tetragonal BaRuGa6 (P4/mmm, tetragonal) by optB88-vdW -> calculated band gap E_g 0.00 eV
trigonal Mn2GeBr6 (P-31m, trigonal), P-31m site ordering, fraction of unlike pairs = 67% by revM06 -> calculated band gap E_g 5.39 eV
Cs2CaPbBr6 (Fm-3m) by B3LYP -> calculated band gap E_g 4.99 eV
tetragonal IrPt8 (I4/mmm, tetragonal) by AM05 -> calculated band gap E_g 0.00 eV
tetragonal Na2InBO4 (I-4, tetragonal) by r2SCAN -> calculated band gap E_g 3.04 eV
B2AsN (R3m) by PBEsol -> calculated band gap E_g 0.00 eV
monoclinic NaSr2Fe2N3 (C2/c, monoclinic), -4.5% [100] uniaxial strain by mBJ -> calculated band gap E_g 1.08 eV
Sn3SeTe2 (I4/mmm) by HSE03 -> calculated band gap E_g 0.00 eV
trigonal Cs2MnF6 (P-3m1, trigonal) by vdW-DF-cx -> calculated band gap E_g 2.40 eV
rhombohedral GaBP2 (R3m, rhombohedral) by HSE06 -> calculated band gap E_g 1.19 eV
rhombohedral MgAgCl3 (R-3, rhombohedral) by B3LYP -> calculated band gap E_g 4.82 eV
cubic Y2O3 (Ia-3, cubic), fixed La2O3 cell by HSE06 -> calculated band gap E_g 4.89 eV [observed: unstrained Y2O3 (cubic, Ia-3): band gap = 6.0 eV]
tetragonal K2O (P42/mnm, tetragonal) by HSE06 -> calculated band gap E_g 1.86 eV
tetragonal Hf2N (P42/mnm, tetragonal) by r2SCAN -> calculated band gap E_g 0.00 eV
Mg2SnSiN4 (I-42m) by LAK -> calculated band gap E_g 2.12 eV
trigonal MnPbTeO6 (P312, trigonal) by PBEsol (remark: not the ground state) -> calculated band gap E_g 0.83 eV
monoclinic LuBiH2O2S2 (Pm, monoclinic), fixed YLuH2O2S2 cell by HLE16 -> calculated band gap E_g 2.63 eV
triclinic C6H8B2O4 (P-1, triclinic) by evGW@r²SCAN -> calculated band gap E_g 6.48 eV
trigonal Ge3Si2C (P3m1, trigonal), at 4 GPa by HSE06 -> calculated band gap E_g 0.00 eV
trigonal Ga6Al2Se5S3 (P3m1, trigonal), at 3 GPa by CAM-B3LYP -> calculated band gap E_g 4.20 eV
monoclinic Sn2H2Cl4 (P21/c, monoclinic) by PBE0 -> calculated band gap E_g 5.09 eV
rhombohedral CGa4Cl6O (R3m, rhombohedral) by SCAN0 -> calculated band gap E_g 4.59 eV
rhombohedral P (R-3m, rhombohedral), at 2 GPa by HSE06+D3 -> calculated band gap E_g 2.39 eV [observed: P (black phosphorus (orthorhombic), Cmce) at ambient pressure: band gap = 0.33 eV (4.4 K, scanning tunneling spectroscopy)]
orthorhombic Al4N2PSb (Amm2, orthorhombic) by HSE06 -> calculated band gap E_g 0.00 eV
Hf2ZrGeO8 (C2/m) by HSE06 -> calculated band gap E_g 4.06 eV
Ge2Bi2Se5, sheet, -0.5% biaxial strain in its plane by LDA -> calculated band gap E_g 0.58 eV
monoclinic Ti3S4Te2 (C2/m, monoclinic), fixed Hf3S4Te2 cell by HSE06+D3(BJ) -> calculated band gap E_g 0.00 eV
SnGeSSe3 (P3m1), +2.4% biaxial strain in the (0001) plane by r²SCAN+D3(BJ) -> calculated band gap E_g 0.26 eV
Mg2CdHgTe4 (I-4) by HSE06 -> calculated band gap E_g 1.92 eV
cubic Rh (Fm-3m, cubic) by HISS -> calculated band gap E_g 0.00 eV [observed: band gap = 0 eV (a metal, no gap)]
Sn5S2SeTe2 (I4mm), on the lattice of Ge5S2SeTe2 by HSE06 -> calculated band gap E_g 0.00 eV
tetragonal Ti2Ir2CoCuAl2 (P-4m2, tetragonal), parallel magnetic moments by PBEsol -> calculated band gap E_g 0.00 eV